Calculated properties

At the PBEsol level, Ca4SeTe3 (Cmmm, No. 65) (+1.5% strain applied along the [010] axis) (remark: without LO-TO splitting) shows a highest phonon wavenumber at q = 0 (without LO–TO splitting) of 237 cm⁻¹.
According to r²SCAN, CuGaSnSe4 (I-4) (on the lattice of CuAlSnSe4) (remark: without LO-TO splitting) has a highest phonon wavenumber at q = 0 (without LO–TO splitting) of 241 cm⁻¹.
At the r²SCAN level, SrRu2O6 (P-31m, No. 162) (+0.8% biaxial strain parallel to (10-10)) (remark: without LO-TO splitting) shows a highest phonon wavenumber at q = 0 (without LO–TO splitting) of 665 cm⁻¹. When unstrained SrRu2O6 (layered hexagonal, Ru honeycomb, P-31m) is measured, the highest zone-centre phonon is 632.5 cm⁻¹ (powder, 300 K, polarized Raman).
At the PBEsol level, Ga3SbN3As (P3m1, No. 156) (remark: without LO-TO splitting) shows a highest phonon wavenumber at q = 0 (without LO–TO splitting) of 700 cm⁻¹.
According to PET-MAD-S 1.6 (machine-learned potential), SnZnS2 (P3m1, No. 156) (remark: without LO-TO splitting) has a highest phonon wavenumber at q = 0 (without LO–TO splitting) of 317 cm⁻¹.
According to SOGGA, GaSbAs2 (R-3m, No. 166) (remark: without LO-TO splitting) has a highest phonon wavenumber at q = 0 (without LO–TO splitting) of 179 cm⁻¹.
At the r²SCAN level, FrKI2 (R-3m) (+3% biaxial strain in the (0001) plane, other dimensions held) (remark: without LO-TO splitting) shows a highest phonon wavenumber at q = 0 (without LO–TO splitting) of 93 cm⁻¹.
At the HSE06 level, Pd5ZnAs (P4/mmm, No. 123) (same cell size and shape as Pd5ZnP) (remark: without LO-TO splitting) shows a highest phonon wavenumber at q = 0 (without LO–TO splitting) of 267 cm⁻¹.